Within optB88-vdW, ordered CsLiTe₀.₇₅Se₀.₂₅ (I4mm) is found to have an average electron effective mass of 0.25 m0.

Sc3Rb2CuO6 (C2/m) was studied in DFT-r2SCAN, where its median of the energy distribution of optical transitions equals 7.969 eV.

cubic perovskite LiTaO₃ was studied in BLYP, where its maximum phonon frequency at Γ (simulation cell) equals 948.0 1/cm.

Within r2SCAN+D3(BJ)-ATM, Rb₂LiZrOF₅ (I4mm) is found to have a theoretical direct band gap of 5.551 eV.

Within AFQMC, ordered AsSeI₀.₅Br₀.₅ (Pm) is found to have an atomization energy per atom of 2.558 eV/atom.

Within DFT-PBEsol, InAsO₄ (Cmmm) is found to have a bulk elastic modulus of 183 GPa.

Ta2GaC MAX phase (P63/mmc) (+2.4% biaxial strain in the (0001) plane) was studied in SevenNet-l3i5 (machine-learned potential), where its volume per atom equals 14.8 Å^3/atom.

AgCu2PS4 (Pmn21) (+1.6% uniaxial strain along [010]) was studied in DFT-r2SCAN, where its cell parameter a equals 7.578 Å, its b lattice parameter equals 6.368 Å, its c-axis length equals 6.160 Å, its theoretical density equals 4.404 g/cm³, its average nearest-neighbor distance equals 2.186 Å and its shortest bond length from Cu to its first coordination sphere equals 2.283 Å. Experimentally, AgCu2PS4 (Pmn21) has a = 7.632, b = 6.292, c = 6.176 Å (single crystal, 293 K, single-crystal X-ray diffraction, on the paper's own axes).

ordered PdIn₀.₅Al₀.₅ (P6₃/mmc) was studied in DFT (LDA), where its D(E) averaged from about 0.2 eV below to about 0.2 eV above EF equals 0.308 states/eV per atom and its energy difference ΔE with respect to the P4/mmm phase equals 44.59 meV per atom.

InSiP (R3m) was studied in MACE-MPA-0 (machine-learned potential), where its bulk elastic modulus equals 67 GPa.

VPd3 (Pm-3m) (+0.8% biaxial strain in the (111) plane) was studied in SCAN+rVV10 (remark: not the ground state; doubtful), where its total magnetic moment per atom equals 0.32 μB per atom.

Ti₂Mo (Fmmm) (at the lattice parameters of V₂Mo) was studied in DFT-r2SCAN, where its average nearest-neighbor distance equals 2.544 Å and its average of the 14 shortest interatomic distances from the Ti site equals 2.818 Å.

HgZnS2 (P3m1) was studied in DFT-HSE06 (remark: without LO-TO splitting), where its top zone-centre optical mode equals 331 1/cm.

Within DFT-PBEsol, Ca2LuWO6 (C2/m) (remark: without LO-TO splitting) is found to have a top zone-centre optical mode of 782 1/cm.

MgHgTe2 (P-4m2) (-1% biaxial strain in the (001) plane) was studied in vdW-DF3-opt1, where its lowest optical phonon frequency at Γ (imaginary shown as negative) equals 24.22 1/cm.

rhombohedral BiFeO₃ (under biaxial strain of -1% in the (0001) plane) was studied in LAK, where its max. atomic spin moment ms equals 4.017 Bohr magnetons. Experiment gives unstrained BiFeO3 (perovskite, R3c) an ordered moment of 3.7 μB (for Fe, neutron diffraction).

Ca2MgS3 (P-3m1) was studied in DFT-PBEsol, where its average electron effective mass equals 0.42 m0.

CdPd₅As (P4/mmm) was studied in r2SCAN-L, where its E_form equals -0.37 eV/atom.

Within DFT-r2SCAN, ordered Ba₂Zn₀.₅Cd₀.₅ (Cmmm) (under biaxial strain of -3% in the (001) plane) is found to have a D(E) averaged from about 0.2 eV below to about 0.2 eV above EF of 1.016 states/eV per atom, an E(ε) − E(0) of 8.302 meV per atom and a mean biaxial stress (tension positive) of -1.014 GPa.

SrSn₄S₅ (Immm) was studied in vdW-DF2, where its directional harmonic mean hole mass ⟨1/mh*⟩⁻¹ equals 0.198 m0.

Within PET-OMat-S (machine-learned potential), GaSbS₂ (P2/c) is found to have an E_form of -0.33 eV/atom.

Within SevenNet-0 (machine-learned potential), ordered MgScMo₀.₅W₀.₅O₄ (C2/m) (remark: not the ground state; doubtful: it relaxed to a cell whose proportions differ from the given one's by over 8%) is found to have a Debye temperature from elastic constants of 377.2 K.

MgBe₂Zn₂S₅ (R3m) was studied in DFT-r2SCAN, where its lowest optical phonon frequency at Γ (imaginary shown as negative) equals 50.08 1/cm, its lattice thermal conductivity at 300 K, averaged over x, y and z equals 14.86 W/m·K, its κL perpendicular to c at 300 K equals 18.57 W/m·K and its average lattice thermal conductivity of the isotopically pure crystal at 300 K equals 15.50 W/m·K.

Li₂TlAsI₆ (R3̄) (uniaxial strain ∥ [0001]: -1%) was studied in DFT-HSE06, where its volume per atom equals 38.1 Å^3/atom.